Within GGA-PBEsol, Fe2CoNi (space group Pmmm, No. 47) ((100) plane strained biaxially by +1%) is found to have an atomic volume of 10.9 Å3/atom.

Within PBE+D3(BJ), HfZrS4 (space group P-3m1) (-2.4% uniaxial strain along [1-100]) is found to have an atomic volume of 21.3 Å3/atom.

Within PET-OMat-S+D3(BJ) (machine-learned potential), cubic CdF2 ((111) plane strained biaxially by +0.8%) is found to have an atomic volume of 13.6 Å3/atom. As measured, unstrained CdF2 (Fm-3m) has a volume of 13.03 Å³/atom (diffraction).

Within vdW-DF-C09, CdHgSTe (space group P3m1, No. 156) is found to have an atomic volume of 29.9 Å3/atom.

CoMnSSe (space group R3m, No. 160) was studied in PET-OMat-S (machine-learned potential) (remark: doubtful), where its atomic volume equals 15.8 Å3/atom.

PbGe9 (space group Imm2) (-1.5% uniaxial strain along [100]) was studied in GFN1-xTB (tight binding), where its atomic volume equals 25.6 Å3/atom.

zinc-blende MnN ((110) plane strained biaxially by -2%) was studied in PET-OMat-S (machine-learned potential), where its atomic volume equals 9.8 Å3/atom.

Within GGA-PBEsol, S (space group P3121, No. 152) (remark: doubtful) is found to have an atomic volume of 24.8 Å3/atom. Experiment gives S (Fddd) a volume of 25.76 Å³/atom (298 K, diffraction).

BiVP2Br2 (space group P-6m2, No. 187) was studied in PBE+D3(BJ), where its atomic volume equals 23.7 Å3/atom.

AsNbS4 (space group I-4, No. 82) was studied in PBE+D3(BJ), where its atomic volume equals 24.9 Å3/atom.

Within GGA-PBEsol, Nb6InPb (space group Pm-3, No. 200) ((001) plane strained biaxially by +3%) is found to have an atomic volume of 19.0 Å3/atom.

cubic RuO4 ((111) plane strained biaxially by -1.2%) was studied in PET-MAD-S 1.6+D3(BJ) (machine-learned potential), where its atomic volume equals 15.0 Å3/atom.

ZrHfSi4 (space group P2/c) was studied in SevenNet-0 (machine-learned potential), where its atomic volume equals 16.4 Å3/atom.

Within LDA, 2H-CuGaO2 is found to have an atomic volume of 10.6 Å3/atom. In the lab, CuGaO2 (R-3m) shows a volume of 11.32 Å³/atom (diffraction).

Within PET-OMAD-S+D3(BJ) (machine-learned potential), CuP2 (space group P21/c, No. 14) (uniaxially strained by +2.4% along [010]) is found to have an atomic volume of 15.1 Å3/atom. In experiments on unstrained CuP2 (P21/c), the volume is 16.14 Å³/atom (diffraction).

MoSiC2 (space group P63mc, No. 186) was studied in GGA-PBE, where its atomic volume equals 11.7 Å3/atom.